Simulation summary

With r2SCAN, we obtain for La3Ni3Zn (Cmcm) an atomic volume of 21.0 Å3/atom.

Calculations on Sc31HfAg32 (Im-3m) with r2SCAN yield an atomic volume of 19.9 Å3/atom.

With r2SCANh, we obtain for ZrBe16Ge15As32 (P-4) an atomic volume of 19.8 Å3/atom.

With r2SCAN, we obtain for Cu32O (Pm-3m) (no spin) an atomic volume of 11.4 Å3/atom.

Calculations on Sr24Hf6O35S (P1) with r2SCAN yield an atomic volume of 16.0 Å3/atom.

Calculations on HgCdSeS (R3m) with r2SCANh yield an atomic volume of 27.2 Å3/atom.

Calculations on Mg2In2S5 (P-3m1) with rev-vdW-DF2 yield an atomic volume of 22.5 Å3/atom.

With PBEsol, we obtain for La8MgGa7O24 (P-1) an atomic volume of 11.8 Å3/atom.

With r2SCAN, we obtain for Ba2TiO4 (I4/mmm) an atomic volume of 15.3 Å3/atom. In the lab, Ba2TiO4 (P21/c) shows a volume of 17.65 Å³/atom (diffraction).

Calculations on MgCo7Pd24 (Pm-3m) with r2SCAN yield an atomic volume of 14.3 Å3/atom.

With r2SCAN+rVV10, we obtain for Y3CrC3 (Cmcm) an atomic volume of 16.1 Å3/atom.

Calculations on Ba3GeCl2 (Immm) with r2SCANh yield an atomic volume of 36.7 Å3/atom.

With r2SCAN, we obtain for Ti4Zn2O (C2/m) an atomic volume of 14.2 Å3/atom.

Calculations on Sr3NiV12O32 (Cm) with r2SCAN+U yield an atomic volume of 13.5 Å3/atom.

With HSE06, we obtain for Ba3NiO4 (R-3c) an atomic volume of 18.4 Å3/atom.

Calculations on ZrPd6Au5 (Cmmm) with r2SCAN yield an atomic volume of 16.4 Å3/atom.

Calculations on Sb3Se2 (C2/m) with r2SCAN+D4 yield an atomic volume of 29.0 Å3/atom.

With r2SCAN+D4, we obtain for UBr3F (C2/m) an atomic volume of 29.7 Å3/atom.

Calculations on BiSb3S6 (P2_1/m) with r2SCAN+rVV10 yield an atomic volume of 25.0 Å3/atom.

Calculations on Ca2GaSe4 (P2_1/c) with r2SCAN+rVV10 yield an atomic volume of 24.9 Å3/atom.

Calculations on In(CH2N2)(CH3PO3N2)(CH5PO3N2)2(OH)·2H2O (P1) with HSE06+D3 yield an atomic volume of 9.2 Å3/atom.

Calculations on Y3C (P-3m1) with vdW-DF3-opt2 yield an atomic volume of 24.8 Å3/atom.

With HSE06, we obtain for Sr8Al12O24TeSe (P-43m) an atomic volume of 17.8 Å3/atom.

With r2SCAN, we obtain for Hf2VFeAl2 (Cmcm) an atomic volume of 16.5 Å3/atom.

With r2SCAN, we obtain for Na4CrO4 (P-1) an atomic volume of 13.5 Å3/atom.

With r2SCAN+rVV10, we obtain for CaAl2Si2-type BaCd2As2 an atomic volume of 27.2 Å3/atom.

With r2SCAN, we obtain for TbTi2Ga4 (I4/mmm) an atomic volume of 17.7 Å3/atom.

Calculations on LiHg2AlSe4 (I-4) with r2SCAN+rVV10 yield an atomic volume of 25.5 Å3/atom.

With r2SCAN, we obtain for Ho2Ir2Si (C2/c) an atomic volume of 19.4 Å3/atom.

With HSE06, we obtain for TiV2O4 (Cmmm) an atomic volume of 11.0 Å3/atom.

With HSEsol, we obtain for Sr8Hg8OS15 (P1) an atomic volume of 28.8 Å3/atom.

Calculations on Ag8CuHg4Ge3O16 (P1) with r2SCAN yield an atomic volume of 14.3 Å3/atom.